DFT results

crystal; space group; system; theory; remark; net moment [μB per atom]; lab value
Pt2CoW; I4/mmm; spins antiparallel between neighbouring (110) planes; SOGGA11; -; 0.0; -
MnAu5Al; P4/mmm; -; HSE06; -; 0.0; -
CMn2; P-3m1; -; r2SCAN; -; 1.7; -
CoMnB2; Pmc2_1; -; HSE06; doubtful: it relaxed to a cell whose proportions differ from the given one's by over 8%; 1.2; Co0.5Mn0.5B (alloy, Pnma): saturation moment per atom = 0.4245 μB (VSM)
FePd3Au; Cmcm; -; HISS; -; 0.8; -
Hg2U; P6/mmm; (0001) in-plane biaxial strain of +1.2%; LDA; -; 1.0; -
Tb2O3; P-3m1; (0001) in-plane biaxial strain of -1%; r2SCAN; -; 2.4; -
Co8MoWTa2; P3m1; -; HSE06; -; 1.6; -